Calculated properties

When Cu5NiSn2 [Pmm2, orthorhombic] (+1.6% strain along [010], no Poisson relaxation) is calculated with PBE, the DOS near E_F (about ±0.2 eV) is 0.364 states/eV per atom, the E(ε) − E(0) is 2.111 meV per atom and the uniaxial stress (tension positive) is 2.781 GPa.

We ran PBE on ZrZn3 [Pm-3m, cubic] and found that its single-crystal elastic constant C44 is 68.24 GPa, its Voigt-Reuss-Hill Poisson ratio ν_VRH is 0.295, its longitudinal acoustic velocity (polycrystalline average) is 4.659 km s⁻¹, its transverse acoustic velocity v_T in polycrystalline form is 2.512 km s⁻¹ and its elastic-constant Debye temperature T_D is 325.2 K.

We ran LDA (VWN) on CdZnCl4 [C2/m] (+4.5% shear strain between [010] and [001]) and found that its calculated E_g is 3.3 eV.

When Mn2AuIn [P4/mmm, tetragonal] is calculated with PBE, the DOS near E_F (about ±0.4 eV) is 0.564 states/eV per atom and the highest spin moment of any atom is 3.526 Bohr magnetons.

We ran PBE+D3(BJ) on CuSn3O4 [Pmm2, orthorhombic] (under an applied pressure of 4.5 GPa) and found that its cell volume per atom is 15 Å³ per atom.

When chalcopyrite ZnGeAs2 is calculated with LDA, the cell volume per atom is 22 Å³ per atom. When it is measured, the volume is 22.40 Å³/atom (diffraction).

We ran PBEsol on tetragonal YOCl [P4/nmm] and found that its a-axis lattice constant is 3.864 Å, its lattice parameter c is 6.574 Å, its D_calc is 4.750 g/cm³, its average nearest-neighbour interatomic distance is 2.489 Å, its distance from chlorine to the closest atom in its first coordination shell is 3.011 Å and its d_max from Cl to its first coordination shell is 3.864 Å. Measurements on it find a = 3.908, c = 6.605 Å.

We ran PET-OMAD-S (machine-learned potential) on Ga2Al3As5 [R3m] and found that its single-crystal elastic constant C44 is 32.17 GPa, its Voigt-Reuss-Hill Poisson ratio ν_VRH is 0.265, its hardness (Vickers, empirical estimate) is 5.539 GPa, its longitudinal acoustic velocity (polycrystalline average) is 5.148 km s⁻¹, its transverse acoustic velocity v_T in polycrystalline form is 2.912 km s⁻¹ and its elastic-constant Debye temperature T_D is 339.8 K.

When AuInTe2 [R3m] is calculated with PW91, the enthalpy of formation is -0.2 eV atom⁻¹.

We ran MACE-MPA-0 (machine-learned potential) on Li2PbSn [P4/mmm, tetragonal] ([110] axis strained uniaxially by +3%) (remark: without LO-TO splitting) and found that its ω_max(Γ) is 270 cm⁻¹.

When PbF4 [I4/mmm, tetragonal] (under an applied pressure of 4 GPa) is calculated with PBE+D3(BJ) (remark: without LO-TO splitting), the ω_max(Γ) is 592 cm⁻¹.

When MgZnW2O8 [P2, monoclinic] ([001] axis strained uniaxially by +2.4%) is calculated with PET-OMAD-S+D3(BJ) (machine-learned potential), the cell volume per atom is 11 Å³ per atom.